Compound  Symmetry  System  expt.  Theory  Remark  Result
tetragonal TlInTe2(100) grown on SiO2(101) [I-42d]  -  -  -  r2SCAN+rVV10  -  work of separation (WoS) 0.16 J/m²; shortest distance across the interface 3.28 angstrom; interface dipole potential 0.24 eV
Cr(110) on Al-ended Ti3AlC2(0001) (312 MAX structure)  -  -  -  r2SCAN+rVV10  -  contact angle 74 °
Cu2InGaTe2Se2  C2  -  -  r2SCAN+rVV10  -  1D u_rms(Cu) at 298 K 0.133 angstrom; 1D u_rms(In) at 298 K 0.114 angstrom; 1D u_rms(Ga) at 298 K 0.108 angstrom; 1D u_rms(Te) at 298 K 0.104 angstrom; 1D u_rms(Se) at 298 K 0.105 angstrom
TaFe5Pt6  Cmmm  -  -  r²SCAN  -  EFG V_zz (Ta) -5.83 ×10²¹ V/m²; asymmetry parameter η of the Ta EFG tensor 0.38; absolute value of the nuclear quadrupole coupling constant of tantalum 447 MHz; highest zero-field quadrupole resonance frequency of the Ta nuclei 94.3 MHz
tricesium monoxide (Cs3O)  P6_3/mcm  -  -  r2SCAN+rVV10  -  magnetic moment 0.00 μ_B/atom
Ni5Pt2Sb  Fmmm  -  -  r2SCAN + spin-orbit coupling  -  magnetocrystalline anisotropy energy per unit volume 7.84 MJ/m³; magneto-crystalline anisotropy energy E_MCA 1.0 meV per magnetic atom; anisotropy field B_a 58 T; dimensionless magnetic hardness (κ) 9.30; theoretical limit of the magnetic energy product (BH)_max 23 kJ/m³
Y3GeN  Cmcm  -  -  r²SCAN  -  volume per atom 21.1 Å³/atom
glassy niobium-oxygen (28.6 at.% Nb and 71.4 at.% O)  -  Co substituting for Nb, site-averaged  -  HSE  this method missed its lab check; a learned potential made the glass  vertical trap level above the valence band edge for q = -2 → -3 3.56 eV; vertical charge transition level below the CBM, charge -2 to -3 0.76 eV
Na3Zn2AuO6  C2/m  197Au nuclear gamma resonance (NGR) spectrum  -  r²SCAN  -  quadrupole splitting (QS) at the Au site 0.18 mm/s; EFG V_zz (Au) 1.64 ×10²¹ V/m²; asymmetry parameter η of the Au EFG tensor 0.53
silver oxalate (AgCO2)  P2_1/c  -  -  GW (G0W0 from r2SCAN)  -  computed energy band gap 4.97 eV
Zr4CoGe  P4/mcc  -  -  r²SCAN  -  mean spins by Hirshfeld partitioning (Co) 0.43 μB
GST124 (GeSb2Te4)  R3m  F substituting for Te, site 3a: 0 0 0.11  -  HSE  further charges may be stable  trap level E_t − E_v (+1/-1) 0.07 eV; trap depth E_c − E_t (+1/-1) 0.33 eV
DyVO4  I41/amd  on the r2SCAN structure  band gap = 3.72 eV (powder, diffuse reflectance)  G0W0 from PBE  4f levels left out  computed lowest direct bandgap 4.93 eV
TaNbMoFe  F-43m  -  -  r²SCAN  -  mean spins by Hirshfeld partitioning (Fe) 1.54 μB
amorphous Fe70B24W6  -  -  -  r²SCAN  a learned potential made the glass; the density missed its lab check  tensile modulus 187.498 GPa; mean coordination by solid-angle shells 12.090; mean bond length by solid-angle shells 2.467 Å
cubic Ge(111)/cubic Si(111) heterostructure  -  -  the interface of Ge with Si: valence band offset = 0.22 eV (in size, Si grown on Ge, approximate, not strain-free); the interface of Si with Ge: conduction band offset = 0.26 eV (in size, capacitance-voltage)  r2SCAN+rVV10 with HSE06 band edges  -  valence band offset (Ge relative to Si) 0.84 eV; conduction band offset (Ge relative to Si) 0.39 eV